Simulation summary

| Compound | Symmetry | System | Method | Remark | Result | observed |
|---|---|---|---|---|---|---|
| CsCrF3 | I4/mcm, #140 | - | r²SCAN+U | - | ΔHf -2.87 eV/atom | - |
| TaMo2Si6 | I4/mmm | - | r2SCAN | - | G-modulus 177 GPa; Young modulus 415 GPa | - |
| In2AlI7 | P1, #1 | - | the learned potential PET-MAD | - | energy above the crystal of the most stable alternative structure found, with both relaxed and evaluated by a machine-learned potential -23 meV/atom | - |
| Rb2NaTmCl6 | Fm-3m, #225 | - | HSE06 | 4f levels left out | calculated direct gap Eg^dir 6.57 eV | - |
| WOs4 | Cmcm, #63 | - | r2SCAN | - | calculated E_gap 0.00 eV | - |
| LiScS2 | R-3m | - | PBEsol | - | PBEsol (∂P/∂T)_V at 300 K 3.34 MPa/K | - |
| Hg2AlBr4 | P-1 | - | r²SCAN+rVV10 | - | ΔHf -0.87 eV/atom | - |
| YFeN2 | P4/mmm, #123 | - | r2SCAN | - | volume 11.7 A^3/atom | - |
| sodium tetrachloroferrate (NaFeCl4) | Cmcm, #63 | - | r²SCAN+rVV10 | - | ρ 2.34 g/cm³; energy above the convex hull of competing phases 5 meV/atom; cohesive energy of the solid 3.37 eV/atom | - |
| B2 FeCo | Pm-3m | - | PBE | - | ρ 8.28 g/cm³; energy above the convex hull of competing phases -6 meV/atom; cohesive energy of the solid 5.03 eV/atom; Fermi-level density of states 0.72 per eV per atom | density = 8.23 g/cm³ (wairauite, calculated from X-ray cell) |
| Ruddlesden-Popper Sr2ZrO4 | - | - | r²SCAN+rVV10 | - | volume 15.3 A^3/atom | - |
| LiScPdIn | F-43m, #216 | - | PBE | - | calculated E_gap 0.00 eV | - |
| Tl2Pt3Se4 | Fmmm, #69 | - | r²SCAN+rVV10 | - | ρ 9.97 g/cm³; energy above the convex hull of competing phases 93 meV/atom; cohesive energy of the solid 4.13 eV/atom | - |
| HoAgSe2 | P3m1, #156 | - | r2SCAN | - | volume 26.1 A^3/atom | - |
| CsAg2Sb | I41/amd, #141 | - | r2SCAN | - | bulk modulus B 24 GPa | - |
| Tb6Ni7Ga5 | Cm, #8 | - | PBE | - | ΔHf -0.58 eV/atom | - |
| K3Fe2Cl9 | C2, #5 | - | r²SCAN+U | - | volume 25.9 A^3/atom | - |
| BaAuSeF | Cmme, #67 | - | r²SCAN+rVV10 | - | magnetic moment 0.00 μB/atom | - |
| LiMnGa2O5 | C2/m, #12 | double counting: following, kelvin: 600 | PBEsol+DMFT at 600 K | - | magnetic-ion contribution to the states at the poorer edge of the DMFT gap (0 if there is no gap or a wide band sets it) 64 %; site-averaged persistent magnetic moment μ_Mn in DMFT 3.9 μB | - |
| gallium selenide (GaSe) | C2/m, #12 | - | r2SCAN | - | electronic contribution to the dielectric constant from r2SCAN 7.00 | GaSe (phase not stated): electronic permittivity = 7.443 (high frequency) |
| ReIr3 | R-3, #148 | - | r2SCAN | - | volume 14.3 A^3/atom | - |
| Sc4ZrAlSi4 | Amm2 | - | PBE | - | ρ 3.65 g/cm³; energy above the convex hull of competing phases 32 meV/atom; cohesive energy of the solid 5.20 eV/atom; Fermi-level density of states 0.57 per eV per atom | - |
| platinum trifluoride (PtF3) | R-3, #148 | - | r2SCAN | - | volume 13.4 A^3/atom | - |
| Li3MnCuP2 | P4/nmm, #129 | - | r2SCAN | - | volume 14.0 A^3/atom | - |
| CaAuAl | Pnma | - | r2SCAN | - | magnetic moment 0.00 μB/atom | - |
| K2NiF4-type Ba2RuO4 | I4/mmm | - | r2SCAN | the magnetic order is undecided | site magnetic moment (max.) 1.14 μB; saturation magnetic polarisation Js 0.22 T; absolute value of the spin polarization at EF 92 %; E(lowest non-FM order) − E(FM) 2 meV per magnetic atom | - |
| PbHgTe2 | Pnma, #62 | - | r²SCAN+rVV10 | - | bulk modulus B 23 GPa | - |
| KMn2Zn2As3 | P4mm, #99 | - | HSE06 | - | site magnetic moment (max.) 4.24 μB; saturation magnetic polarisation Js 0.00 T; E(lowest non-FM order) − E(FM) -293 meV per magnetic atom | - |
| calcium stannate (CaSnO3) | R-3, #148 | - | r²SCANh | - | volume 13.3 A^3/atom | volume = 13.29 Å³/atom (diffraction) |
| Ba2MgFeO6 | Fm-3m, #225 | - | r2SCAN | - | site magnetic moment (max.) 2.43 μB; saturation magnetic polarisation Js 0.18 T | - |
| K4SeBr2 | R-3m, #166 | - | r²SCAN+rVV10 | - | magnetic moment 0.00 μB/atom | - |
| Mn2OCl2 | Fdd2, #43 | - | a study of an altermagnet's splitting in HSE06 (with r²SCAN's k-mesh correction) | from a coarse k-mesh | average altermagnetic spin splitting (HSE06) 0.096 eV | - |